At the DFT (r2SCAN) level, Pb2GaNbO6 in No. 123 shows an average volume per atom of 12.6 Å3/atom.

At the hybrid DFT (HSE06) level, Sc4RuIr3 in No. 139 (remark: doubtful: it includes the strain energy of another functional's geometry) shows a ΔHf of -1.15 eV/atom.

At the r2SCANh level, KNa2BP2 in No. 139 shows a theoretical minimum direct band gap of 2.643 eV.

According to HSE06+D3, TeCl3 in No. 8 has a wavenumber of the lowest-lying optical phonon at the Brillouin zone centre (negative if imaginary) of 26.13 1/cm.

At the rev-vdW-DF2 level, Ni3Zn3Al in No. 166 shows an average volume per atom of 13.2 Å3/atom.

At the CAM-B3LYP level, wurtzite BAs (-4.5% uniaxial deformation along [0001]) shows a theoretical minimum direct band gap of 5.428 eV. Experiment gives unstrained BAs (zinc blende, F-43m) a smallest direct gap of 4.12 eV (300 K, spectroscopic ellipsometry).

According to DFT (r2SCAN), SrBi2S6 in No. 162 (+1% uniaxial deformation along [1-100]) has an average Poisson strain of -0.406 %.

At the rMS-RPBEl level, Sc2NiPd in No. 123 (remark: doubtful) shows a DOS near EF (about ±0.2 eV) of 0.599 states/eV per atom.

At the DFT (r2SCAN) level, SnPbGe2Si8 in No. 1 (+2.4% biaxial strain parallel to (010), zero out-of-plane strain) shows a mean distance to the closest neighbouring atom of 2.436 Å, a minimum first-shell distance around Ge of 2.437 Å and a maximum distance from Ge to its first-shell neighbors of 2.758 Å.

According to optB88-vdW, HfZrSe2Te2 in P-3m1 has a DOS near EF (about ±0.2 eV) of 0.271 states/eV per atom, a polycrystalline shear modulus in the Voigt-Reuss-Hill approximation of 20.09 GPa, a VRH-averaged elastic modulus E of 49.61 GPa, an elastic modulus C11 of 90.29 GPa, an elastic modulus C12 of 19.09 GPa and an elastic modulus C13 of 11.86 GPa.

According to MACE-MPA-0 (machine-learned potential), NaAgCdSnS4 in No. 82 has an elastic modulus C44 of 16.36 GPa, a Poisson's ratio (Voigt–Reuss–Hill average) of 0.367, a longitudinal sound speed in the polycrystalline material of 3.804 km/s, a transverse acoustic velocity vT in polycrystalline form of 1.742 km/s and a Debye temperature from elastic constants of 196.1 K.

At the PET-MAD-S 1.6 (machine-learned potential) level, Hg6S5Se in No. 156 shows an average volume per atom of 26.7 Å3/atom.

At the r2SCAN+D4 level, KMgPCl6 in No. 149 (+3.6% biaxial strain parallel to (10-10), zero out-of-plane strain) shows an orientationally averaged electronic relative permittivity εr,∞ of 2.924 and a n_avg (long-wavelength limit, mean over directions) of 1.710.

At the hybrid DFT (HSE06) level, CdMgTe2 in No. 123 shows a wavenumber of the lowest-lying optical phonon at the Brillouin zone centre (negative if imaginary) of 30.28 1/cm.

According to optB88-vdW, In2Ti2O7 in No. 12 (under biaxial strain of -1% in the (001) plane) has an E_strained − E_unstrained of 1.661 meV atom⁻¹ and a half-trace of the in-plane stress tensor (compression negative) of -1.909 GPa.

According to DFT (LDA), VCr2S6 in No. 162 has a magnetic moment per atom of 0.56 μB per atom.

According to PET-OMat-S (machine-learned potential), Ga2AlBSb4 in No. 156 has a bulk modulus K of 52 GPa.

At the BEEF-vdW level, Ni2In in No. 227 shows an average volume per atom of 14.4 Å3/atom. Experiment gives Ni2In (P63/mmc) a volume of 12.97 Å³/atom (diffraction).

According to DFT (r2SCAN), MnGaGe in P4/nmm (+1.5% shear strain between [110] and [001]) (remark: without LO-TO splitting) has a highest phonon wavenumber at q = 0 (without LO–TO splitting) of 256 1/cm.

According to HISS, TaSe2 in R-3m (+1% biaxial strain in the (0001) plane) has a DOS near EF (about ±0.2 eV) of 0.462 states/eV per atom and an average vF of 5.959 10⁵ m/s.

At the BEEF-vdW level, TiNbMoCu in No. 216 shows an average volume per atom of 15.9 Å3/atom.

At the PET-OMAD-S (machine-learned potential) level, InGa3N4 in Amm2 (-2% biaxial strain in the (001) plane) shows an average volume per atom of 12.2 Å3/atom.

At the SevenNet-0 (machine-learned potential) level, In3GaSbAs3 in No. 38 (under biaxial strain of +3.6% in the (100) plane) shows an average volume per atom of 31.0 Å3/atom.

According to DFT (r2SCAN), TaAu5 in C2/m (at 12 GPa) has a DOS near EF (about ±0.2 eV) of 0.405 states/eV per atom.